Simulation summary

- half-Heusler ScPtSb [F-43m]: sX-LDA calculated energy band gap 0.4 eV
- TaW2MoP4 [No. 25]: rev-vdW-DF2 calculated energy band gap 0.0 eV
- Pb3MgSe4 [P4/mmm]: MS-B86bl calculated energy band gap 0.4 eV
- Ga3PAs2 [No. 186]: HSE06 calculated energy band gap 1.6 eV
- Ti2Ge5C7 [No. 160]: r2SCAN calculated energy band gap 1.0 eV
- orthorhombic antimony triselenide [No. 62]: sX-LDA calculated energy band gap 1.2 eV [expt.: band gap 1.2 eV (orthorhombic)]
- In2Al4P3As3 [P3m1]: PBEsol calculated energy band gap 1.3 eV
- ScTe2 [C2/m]: HSE06 calculated energy band gap 0.0 eV
- Mg2HgZn3S6 [P3m1]: evGW0@r2SCAN calculated energy band gap 2.3 eV
- La2W4PbSiGe2C2 [I4mm]: LAK calculated energy band gap 0.0 eV
- InAl3P2SbAs [No. 8]: HSE06 calculated energy band gap 1.2 eV
- SrNbNO2 [No. 46]: sX-LDA calculated energy band gap 1.1 eV [expt.: SrNbNO2 (alloy, I4/mcm): band gap 1.9 eV (optical absorption edge)]